TlLaBr6 (R3, no. 146) was studied in r2SCAN+rVV10, where its volume equals 34.9 Å³ per atom. Within r2SCAN+D4, C2H6O2Se (P-1, no. 2) is found to have a volume of 9.7 Å³ per atom. Within r2SCAN+U, KFeO2 (Pnma, no. 62) is found to have a volume of 16.4 Å³ per atom. As measured, KFeO2 (Pbca) has a volume of 15.55 Å³/atom (diffraction). Within r²SCAN, Ir2WGa (Pmmn, no. 59) (spin polarization neglected) is found to have a volume of 14.6 Å³ per atom. SrZnSb2 (Pnma, no. 62) was studied in GGA-PBE, where its volume equals 28.5 Å³ per atom. In experiments on it, the volume is 28.08 Å³/atom (diffraction). Na2CaFe2O5 (C2, no. 5) was studied in r2SCAN+U, where its volume equals 11.1 Å³ per atom. Within r2SCAN+rVV10, ZrMn2N (P4/nmm, no. 129) is found to have a volume of 13.2 Å³ per atom. Within r2SCAN+rVV10, AuBr (Cmme, no. 67) is found to have a volume of 27.5 Å³ per atom. Experimentally, AuBr (I41/amd) has a volume of 27.85 Å³/atom (diffraction). Hg3WO6 (R-3) was studied in r²SCAN, where its volume equals 30.5 Å³ per atom. CoFeSe2 (P-4m2, no. 115) was studied in r2SCAN+rVV10, where its volume equals 20.2 Å³ per atom. CsLiCd3Te4 (R3m, no. 160) was studied in r²SCAN, where its volume equals 35.4 Å³ per atom. Ba2Ce2Mg2N5 (P-3m1, no. 164) was studied in GGA-PBEsol, where its volume equals 16.4 Å³ per atom.